DFT results

| Crystal | Space group | System | Method | Remark | Result | expt. |
|---|---|---|---|---|---|---|
| Li2TaNbO6 (lithium tantalum niobium oxide) | No. 146 | neutral Nb monovacancy, 40 atoms per supercell, pure elements as reference | PET-OMat-S+D3(BJ) (machine-learned potential) | - | defect formation energy 15.59 eV | - |
| CsCl-type TiCo | - | - | MACE-MPA-0 (machine-learned potential) | - | volume 13.3 Å³ per atom | - |
| Al5In3P2As2Sb4 | Cm | - | PBEsol | - | mean distance from In to its 4 nearest neighbours 2.675 Å; mean distance from Al to its 4 nearest neighbours 2.562 Å | - |
| NbP (niobium phosphide) | No. 109 | (110)-oriented surface, 5.9 Å thick layer | LAK | - | ionization potential 3.82 eV | - |
| Li2ScBiS4 (lithium scandium bismuth sulfide) | No. 12 | (010)-oriented surface, 9.4 Å thick layer | PBEsol | - | ionization potential 5.12 eV | - |
| NbO2 | C2/m | (100) surface, 12.2 Å film | PBEsol | - | surface energy 1.43 J/m² | - |
| α-lead fluoride | No. 62 | (010)-oriented surface, 5.8 Å thick layer | LAK | - | calculated smallest direct gap 4.870 eV | bulk PbF2 (cubic, Fm-3m): band gap 5.0 eV |
| LuY2Ni3Sb3 (lutetium yttrium nickel antimonide) | No. 156 | (11-20)-oriented surface, 9.0 Å thick layer | HSE06 | - | ionization potential 3.70 eV | - |
| SnO2 (tin dioxide) | No. 154 | (0001)-oriented surface, 14.6 Å thick layer | PBEsol | - | calculated band gap 1.59 eV | SnO2 (P42/mnm): band gap 3.5 eV (n-type electrode) |
| WMoSe4 (tungsten molybdenum selenide) | No. 59 | 2D form, 1-layer-thick film | HSEsol | - | calculated band gap 2.07 eV | Mo0.5W0.5Se2 (monolayer, P63/mmc): optical gap 1.63 eV (monolayer, 12 K, photoluminescence) |
| Se (selenium) | No. 152 | substitutional Cl dopant, doped with 5.56% chlorine | PBE+D3(BJ) | - | calculated widest gap near the Fermi level 0.207 eV; calculated gap between filled and empty levels 0.000 eV | undoped Se (P3121): band gap 1.79 eV |
| Te4Se5 | No. 1 | I substituting for Te (site 4 of 4), doped with 25% iodine | PBEsol | - | lattice constant a 6.907 Å; lattice constant b 7.070 Å; lattice constant c 6.946 Å; mean distance from the doped site to its 2 nearest neighbours 3.098 Å; change in volume per atom 4.582 % | - |
| MgCdSe2 (magnesium cadmium selenide) | No. 122 | neutral antisite Mg on the Cd sublattice, 32 atoms per supercell, pure elements as reference | MACE-MPA-0 (machine-learned potential) | - | defect formation energy -1.25 eV | - |
| GeO2 | - | (101) film, about 7 Å thick | PBE | - | calculated smallest direct gap 2.310 eV | - |
| chalcopyrite copper indium diselenide | No. 122 | - | PBEsol | - | lattice constant a 5.766 Å; lattice constant c 11.61 Å; density 5.790 g/cm³; mean distance to the nearest neighbour 2.453 Å; shortest distance between two atoms 2.399 Å | a = 5.785, c = 11.57 Å (chalcopyrite, 298 K), density 5.77 g/cm³ (chalcopyrite) |
| Ir3Te2Se4 | No. 8 | - | r²SCAN | - | density 10.06 g/cm³; mean distance to the nearest neighbour 2.517 Å; lattice constant a 19.11 Å; lattice constant b 3.855 Å; lattice constant c 5.146 Å; β of the conventional cell 91.64 ° | - |
| GaAl2As3 (gallium aluminum arsenide) | No. 156 | - | HSE06@PBE | - | calculated smallest direct gap 1.861 eV | - |
| VNbSe4 (vanadium niobium selenide) | No. 10 | - | PBE+D3(BJ) | - | mean spacing of the layers 6.014 Å | - |
| NaInSe2 (sodium indium selenide) | No. 166 | - | PBEsol | - | energy of formation -0.80 eV per atom | - |
| wurtzite gallium phosphide | - | (11-20)-oriented surface, 7.6 Å thick layer | PBE | - | ionization potential 5.58 eV | GaP (F-43m): ionisation energy 6.01 eV |
| hexagonal diamond Si | P63/mmc | (10-10) surface, 13.3 Å film, hydrogen-capped | PBE | - | electron affinity 3.66 eV | - |
| Si7Ge | P-43m | neutral Ge-on-Si antisite (next to 1 Ge and 3 Si), 32-atom cell | PBE | - | mean outward shift of the defect site's first shell of neighbours 0.043 Å; largest shift of a host atom 0.043 Å | - |
| FeSi2 | Fm-3m | (111) surface, 6.2 Å film | RPBE | doubtful: it includes the strain energy of another functional's geometry | surface energy 1.20 J/m² | - |
| ZrNbSi2 (zirconium niobium silicide) | No. 166 | (11-20)-oriented surface, 3.7 Å thick layer | PBE | - | surface energy 1.78 J/m² | - |
| 2H-tungsten ditelluride | - | - | B3LYP | - | calculated band gap 1.69 eV | WTe2 (1T'): band gap 0.06 eV (monolayer, film, epitaxial, approximate, spin-orbit gap, STS and ARPES) |
| Al2Si2O7 | No. 15 | (001)-oriented surface, 13.2 Å thick layer | SevenNet-0 (machine-learned potential) | - | surface energy 1.31 J/m² | - |
| MoReSn2S8 (molybdenum rhenium tin sulfide) | No. 25 | - | PBE+D3(BJ) | - | density of states within about 0.4 eV of the Fermi level 0.314 states/eV per atom | - |
| monoclinic sodium hydroxide | No. 11 | (010)-oriented surface, 5.1 Å thick layer | HSE06@PBE | - | ionization potential 5.65 eV | - |
| intermetallic TaNb3 | No. 225 | (110)-oriented surface, 7.0 Å thick layer | r²SCAN | - | work function 4.72 eV | - |
| TiVO4 (titanium vanadium oxide) | No. 65 | - | PBE | - | density of states within about 0.4 eV of the Fermi level 0.426 states/eV per atom; spin polarisation near the Fermi level 90.34 %; largest spin moment on one atom 0.930 μB | - |
| Sn2AsPCl2 | No. 6 | 2D form, 3-layer | PET-OMat-S+D3(BJ) (machine-learned potential) | - | cleavage energy 0.32 J/m² | - |
| SnPbSSe | No. 156 | (11-20)-oriented surface, 4.1 Å thick layer | PBEsol | - | surface energy 0.23 J/m² | - |